We ran r²SCAN on phosphorus-site silicon (next to 1 Al and 3 Ga) in Al2GaP3 (P3m1, no. 156) (Si doping level: 16.7%) (remark: doubtful) and found that its net spin moment of the cell is 0.306 μB and its largest spin moment on one atom is 0.084 μB.

When AlGa4AsP2Sb2 (Cm, no. 8) is calculated with PET-OMAD-S+D3(BJ) (machine-learned potential), the bulk modulus is 68 GPa.

When Pt2GeSi (Pm, no. 6) is calculated with PBE, the density of states within about 0.4 eV of the Fermi level is 0.258 states/eV per atom.

We ran rev-vdW-DF2 on the (11-20) surface of AlSc2 (P63/mmc, no. 194) (4.9 Å thick) and found that its surface energy is 1.37 J/m2.

When the (100) surface of SnSi2Ge3 (I-4m2) (6.1 Å film, hydrogen-capped) is calculated with PBEsol, the ionization energy is 4.47 eV.

When the (111) surface of Ru3Cu (Pm-3m, no. 221) (6.5 Å thick) is calculated with PBEsol, the work function is 5.14 eV.

We ran PBEsol on Bi substituting for Ta in TaNb2C3 (P2/m) (1 in 4) and found that its lattice constant a is 5.530 Å, its lattice constant b is 3.195 Å, its lattice constant c is 7.750 Å, its mean distance from the doped site to its 6 nearest neighbours is 2.349 Å and its change in volume per atom is 3.824 %.

When neutral indium on the gallium site in a sheet of GaInSe2 (supercell size: 48 atoms) is calculated with PBEsol (remark: doubtful), the ionization energy is 5.31 eV.

We ran PBEsol on a neutral B interstitial in cristobalite-type BPO4 (I-4) (30-atom cell) and found that its net spin moment of the cell is 1 μB and its largest spin moment on one atom is 0.223 μB.

We ran BLYP on the (100) surface of PbSc3 (I4/mmm, no. 139) (4.3 Å thick) and found that its density of states within about 0.2 eV of the Fermi level is 1.862 states/eV per atom.

We ran PBEsol on the (110) surface of strontium hexaboride (SrB6) (Pm-3m, no. 221) (14.7 Å thick) and found that its surface energy is 3.05 J/m2.

We ran r²SCAN on the (11-20) surface of AlGaScN3 (P3m1, no. 156) (4.8 Å thick) and found that its surface energy is 1.84 J/m2.

We ran PW91 on a neutral carbon interstitial defect in MoNbTaP3 (P3m1, no. 156) (24-atom supercell at +1% equibiaxial strain parallel to (0001), pure elements as reservoirs) (remark: doubtful: it includes the strain energy of another functional's geometry) and found that its formation energy is 3.56 eV.

When the (0001) surface of β-germanium nitride (P63/m, no. 176) (7.7 Å thick) is calculated with PET-OMAD-S (machine-learned potential), the surface energy is 2.10 J/m2.

We ran HSE06@PBE on ZnHgS2 (P3m1, no. 156) and found that its calculated band gap is 1.30 eV.

When ZrTaNbMo3C6 (Pm) is calculated with MACE-MPA-0 (machine-learned potential), the formation energy is -0.28 eV/atom.

We ran HSE06@PBE on the (11-20) surface of KYF4 (R-3m) (5.9 Å film) and found that its calculated smallest direct gap is 8.371 eV.

We ran r²SCAN on IrCu3 (Pm-3m, no. 221) and found that its density of states within about 0.4 eV of the Fermi level is 0.637 states/eV per atom.

When Cl substituting for S (next to 3 Cd and 3 Mg) in Mg2CdZnS4 (R-3m) (25% Cl) is calculated with PBEsol (remark: doubtful), the net spin moment of the cell is 0.250 μB and the largest spin moment on one atom is 0.063 μB.

When a neutral oxygen interstitial defect in zinc tin nitride (ZnSnN2) (P-6m2, no. 187) (supercell size: 32 atoms) is calculated with LDA, the density of states within about 0.4 eV of the Fermi level is 0.119 states/eV per atom.

We ran PBEsol on rosiaite-type lead metaantimonate and found that its calculated band gap is 1.90 eV. Experimentally, it has a band gap of 3.54 eV (powder, UV-vis diffuse reflectance).

We ran LDA+U on the (110) surface of ZnTe (F-43m) (8.6 Å film) and found that its electron affinity is 3.59 eV. When ZnTe (F-43m) is measured, the electron affinity is 3.5 eV (300 K).

When HgZn3S2Se2 (Amm2) is calculated with PBEsol, the formation energy is -0.57 eV/atom.

When the (010) surface of Nb2AsP (Imm2, no. 44) (5.1 Å thick) is calculated with PBEsol, the density of states within about 0.2 eV of the Fermi level is 0.973 states/eV per atom.

We ran PBEsol on the (010) surface of Sn2SiGe3 (Cm, no. 8) (hydrogen-terminated film, 8.4 Å thick) and found that its distance between the film's outermost nuclei other than H is 6.365 Å and its shortest distance between two atoms other than H is 2.389 Å.

We ran LDA on germanium-site phosphorus (next to 4 Si) in Si3Ge2Sn (P3m1, no. 156) ((0001) biaxial strain ε∥ = +1% (ordered-cell indexing), 1 of 8 sublattice sites) (remark: doubtful) and found that its net spin moment of the cell is 0.135 μB and its largest spin moment on one atom is 0.024 μB.

We ran PBE on the (001) surface of MgPb (Pmma) (21.4 Å film) and found that its density of states within about 0.2 eV of the Fermi level is 0.421 states/eV per atom.

When a neutral Sb vacancy (site 1 of 2) in BiSbSeTe2 (Cm) (30-atom cell) is calculated with rev-vdW-DF2, the largest spin moment on one atom is 0.100 μB.

We ran PBE+D3 on neutral phosphorus on the aluminum site (site 3 of 3) in Al3GaP2As2 (Pm, no. 6) (32-atom supercell, elemental reference states) (remark: doubtful: it includes the strain energy of another functional's geometry) and found that its formation energy is 2.67 eV.

When B2NP (R3m, no. 160) is calculated with PBE (remark: without LO-TO splitting), the highest zone-center phonon frequency is 971 cm-1.

When the (100) surface of rutile-type iridium oxide (9.0 Å thick) is calculated with PBEsol, the mean distance to the nearest neighbour is 1.951 Å, the distance between the film's outermost nuclei is 8.695 Å and the shortest distance between two atoms is 1.939 Å.

When neutral zinc on the magnesium site (site 2 of 2) in ZnMg4O5 (C2/m, no. 12) (30-atom supercell, elemental reference states) is calculated with PBEsol, the formation energy is 2.86 eV.